| Crystal | Space group | System | measured | Theory | Remark | Result |
|---|---|---|---|---|---|---|
| GaAl$_2$P$_2$Sb | Imm2, No. 44 | neutral Al vacancy (next to 4 P), 30-atom supercell, referenced to the pure elements | - | PET-OMAD-S+D3(BJ) (machine-learned potential) | - | formation energy 3.77 eV |
| NbW$_3$S$_7$Te | P3m1, No. 156 | N substitutional on S (site 4 of 7), substituted fraction x = 1/21 | - | rVV10 | - | substitution energy 1.67 eV |
| Ru$_2$Al$_3$ | I4/mmm, No. 139 | - | - | DFT-r2SCAN | - | lattice constant a 3.075 Å; lattice constant c 14.28 Å; density 6.959 g/cm³; mean distance to the nearest neighbour 2.541 Å; shortest distance between two atoms 2.515 Å |
| SnGe3C4 | Cm | - | - | DFT-HSE06 | - | calculated band gap 0.87 eV |
| Cs$_2$SnCl$_6$ (cesium chlorostannate) | P$\bar{3}$m1, No. 164 | neutral Cs self-interstitial, 27-atom supercell, referenced to the pure elements | - | DFT-HSE06 | - | formation energy -0.81 eV |
| AuCu2InSn4 | P-3m1 | Pd substituting for Cu, 1 in 8 | - | DFT-HSE06 | - | substitution energy -1.38 eV |
| NbWS2Te2 | Cm | sheet, 2 layers | - | r2SCAN+D3(BJ)-ATM | - | calculated band gap 0.00 eV |
| TiGeO$_4$ | C2/m, No. 12 | - | - | HSE12s | - | calculated band gap 4.91 eV |
| CaAuBi | Cmc21 | Pb substituting for Au, 1 in 8 | - | optPBE-vdW | - | density of states within about 0.4 eV of the Fermi level 0.330 states/eV per atom |
| Ga$_3$Al$_3$P$_4$As$_2$ | Pm, No. 6 | neutral Al vacancy (site 3 of 3), periodic cell with 24 atoms | - | DFT-HSE06 | doubtful: the moment doesn't fit the electron count, so bands are partly filled on this k-mesh | calculated widest gap near the Fermi level 1.205 eV; calculated gap between filled and empty levels 0.000 eV; net spin moment of the cell 1.5 μB; largest spin moment on one atom 0.424 μB |
| SrRuOsO6 | P312 | (11-20) surface, 7.9 Å film | - | DFT-r2SCAN | doubtful | ionization energy 5.10 eV |
| UPtAl | P-62m | - | a = 7.012, c = 4.127 Å | DFT-PBEsol | - | lattice constant a 6.865 Å; lattice constant c 4.148 Å |
| σ-dinickel diphosphate | P2$_1$/c, No. 14 | - | - | r2SCAN+rVV10 | not the ground state | largest spin moment on one atom 1.732 μB |
| Ti$_2$W(010) surface | P2$_1$/m, No. 11 | 6.7 Å thick layer | - | r2SCAN+SOC | - | work function 4.55 eV |
| MgRhSb | F-43m | - | - | PET-OMat-S (machine-learned potential) | - | bulk modulus 91 GPa |
| RuPt$_4$Pd | P4/mmm, No. 123 | - | - | optB88-vdW | - | density of states within about 0.2 eV of the Fermi level 1.373 states/eV per atom |
| C49 titanium disilicide | Cmcm, No. 63 | - | - | DFT-r2SCAN | - | density of states within about 0.4 eV of the Fermi level 0.265 states/eV per atom |
| SrClBr | P4/nmm, No. 129 | neutral Cl vacancy, 24-atom supercell, referenced to the pure elements | - | DFT-PBEsol | - | formation energy 4.51 eV |
| NbCr$_2$Se$_6$ | C2/m, No. 12 | - | - | r2SCAN+rVV10 | - | lattice constant a 13.40 Å; lattice constant b 3.541 Å; lattice constant c 8.424 Å |
| Fe$_4$Ni | R$\bar{3}$m, No. 166 | - | - | DFT-PBEsol | doubtful | volume 10.2 Å³ per atom |
| Mo$_3$SnS$_4$Se$_4$ | P3m1, No. 156 | - | - | rVV10 | - | density of states within about 0.4 eV of the Fermi level 0.224 states/eV per atom |
| B$_2$Al$_3$In$_3$Sb$_4$As$_4$ | C2, No. 5 | - | - | DFT-PBEsol | - | formation energy 0.07 eV per atom |
| La$_2$Ag$_3$InAl$_4$ | P$\bar{4}$m2, No. 115 | Zn substitutional on Ag (5-fold site), substituted fraction x = 1/12 | - | N12 | doubtful: it includes the strain energy of another functional's geometry | substitution energy -0.29 eV |
| SnGe3 | Imm2 | (110) surface, 11.9 Å film, hydrogen-capped | - | DFT (LDA) | - | calculated band gap 0.73 eV |